Simulation summary

formula	symmetry	case	measured	method	remark	result
PtNiSi2	Pmc21	-	-	r²SCAN	-	V/N 13.5 Å³/atom
GaAlNAs	P3m1, No. 156	+4.5% strain applied along the [11̄00] axis	-	rev-vdW-DF2	-	average DOS within approximately ±0.2 eV of the Fermi level 0.120 states/eV per atom; uniaxial stress (+ tensile, − compressive) 2.713 GPa
Ga3AlO6	Cm	-0.75% biaxial strain in the (010) plane	-	GFN1-xTB (tight binding)	-	E_strain 0.947 meV per atom; avg. in-plane stress (+ = tension) -1.842 GPa
6H-ZnS	P63mc	started as P63mc (form 2)	band gap = 3.84 eV (6H)	PBE0	-	calculated band gap 4.18 eV
marcasite-type ruthenium diarsenide	Pnnm, No. 58	-	volume = 16.61 Å³/atom (diffraction)	GGA-PBE	-	V/N 17.3 Å³/atom
AlGa₂N₃	Imm2, No. 44	(001) in-plane biaxial strain of +1%	-	GGA-PBEsol	-	unit-cell edge length a 3.185 Å; unit-cell parameter b 9.553 Å; unit cell dimension c 4.403 Å; crystallographic density D_x 5.167 g cm⁻³; mean nearest-neighbour distance 1.915 Å; d_min(Ga–first shell) 1.952 Å
La2ZnTiO6	R-3	-3% biaxial strain in the (0001) plane, other dimensions held	-	GGA-PBEsol	doubtful	CBM effective mass 3.04 m0
GeSi₆	R3m, No. 160	(0001) in-plane biaxial strain of +2%	-	GGA-PBEsol	-	V/N 21.1 Å³/atom
TiPtSi₂	P2₁/m, No. 11	(001) in-plane biaxial strain of +1.5%	-	GGA-PBEsol	-	average DOS within approximately ±0.2 eV of the Fermi level 0.337 states/eV per atom; E_strain 4.779 meV per atom; avg. in-plane stress (+ = tension) 3.346 GPa
MgCd3O4	P3m1	-1% uniaxial strain along [0001]	-	HSE06@PBE	-	calculated min. direct gap 1.455 eV
LaY	P6₃/mmc, No. 194	pressure: 4 GPa	-	SCAN	doubtful: it includes the strain energy of another functional's geometry	enthalpy with the P6̄m2 phase taken as zero -10.33 meV per atom
CoNiSi₄	P4/mmm, No. 123	-	-	GGA-PBEsol	without LO-TO splitting	highest optical phonon frequency at Γ 433 cm^-1
GaAlN2	Pmn21	+1.5% biaxial strain in the (100) plane	-	GLLB-SC	-	reciprocal of the direction-averaged inverse hole effective mass 0.625 m0
Li₆CdIn₅	P3m1, No. 156	(0001) in-plane biaxial strain of -1.6%	-	GGA-PBE	doubtful	average DOS within approximately ±0.4 eV of the Fermi level 0.137 states/eV per atom
GeSi₂	P3̄m1, No. 164	(0001) in-plane biaxial strain of +1%	-	GGA-PBEsol	without LO-TO splitting	highest optical phonon frequency at Γ 485 cm^-1
Ga₅Sb₃Bi₂	R3m, No. 160	fixed In₅Sb₃Bi₂ cell	-	GGA-PBE	-	mean nearest-neighbour distance 2.884 Å; mean bond length between the Ga site and its 4 nearest neighbours 2.912 Å
scandium niobate	P4̄m2, No. 115	-	-	GGA-PBEsol	-	reciprocal of the direction-averaged inverse hole effective mass 1.335 m0
KScBr₄	Cmmm, No. 65	shear strain of +1.5% between the [001] and [100] directions	-	SevenNet-0 (machine-learned potential)	-	E_strain 0.326 meV per atom; shearing stress 0.186 GPa
PdSnSb₂	R3m, No. 160	fixed NiSnSb₂ cell	-	LDA	-	average DOS within approximately ±0.2 eV of the Fermi level 0.467 states/eV per atom; mean magnitude of the group velocity on the Fermi surface 7.351 10⁵ m/s
SiGe	Ama2, No. 40	-	Si0.5Ge0.5 (diamond-type random alloy, Fd-3m): highest zone-centre phonon = 490 cm⁻¹ (film, 300 K, Raman scattering)	GFN1-xTB (tight binding)	without LO-TO splitting	highest optical phonon frequency at Γ 430 cm^-1
tantala	Cmmm, No. 65	-2% strain applied along the [010] axis	-	GGA-PBE	without LO-TO splitting	highest optical phonon frequency at Γ 862 cm^-1
TaMoS2Se2	-	sheet	-	GGA-PBE	-	average DOS within approximately ±0.2 eV of the Fermi level 0.497 states/eV per atom
MoReS₄	-	sheet	-	r²SCAN	-	average DOS within approximately ±0.2 eV of the Fermi level 0.558 states/eV per atom
Mn₃Fe₂Ni₅	P4/mmm, No. 123	-	-	GGA-PBE	-	V/N 12.1 Å³/atom
LiMgF₂	P4/mmm, No. 123	pressure: 10 GPa	-	WC	-	average DOS within approximately ±0.2 eV of the Fermi level 0.208 states/eV per atom; mean magnitude of the group velocity on the Fermi surface 4.516 10⁵ m/s
boron nitride	Fm3̄m, No. 225	-	BN (hexagonal, P63/mmc): band gap = 5.9 eV	HSEsol	-	calculated band gap 2.22 eV
MgZnO₂	R3̄m, No. 166	+1.2% strain applied along the [0001] axis	-	GGA-PBE	-	lowest zone-center optical phonon frequency (negative if imaginary) 145.1 cm^-1; mean clamped-ion dielectric constant 4.085
PdAl₂	Fm3̄m, No. 225	-	-	GGA-PBEsol	without LO-TO splitting	highest optical phonon frequency at Γ 283 cm^-1
In₂AlP₃	P3m1, No. 156	-	-	LDA	-	polycrystalline shear modulus in the Voigt-Reuss-Hill approximation 37.89 GPa; Hill-averaged Young's modulus 97.49 GPa; elastic stiffness coefficient c11 133.6 GPa; elastic stiffness coefficient c12 50.73 GPa; elastic stiffness coefficient c13 42.83 GPa
CsGeCl3	R3m	-	-	LDA	-	elastic stiffness coefficient c33 31.91 GPa; elastic stiffness coefficient c44 19.14 GPa; Poisson's ratio (Voigt–Reuss–Hill average) 0.212; speed of sound (longitudinal, polycrystalline) 3.319 km/s; aggregate shear-wave velocity V_S 2.007 km/s; Debye temperature from elastic wave velocities 219.2 K
BaAl₂HfO₆	P4/mmm, No. 123	-	-	revPBE	doubtful	reciprocal of the direction-averaged inverse hole effective mass 1.899 m0
BaSrZrSnO₆	Pmmm, No. 47	-	-	rigid-ion Morse (force field)	-	V/N 14.2 Å³/atom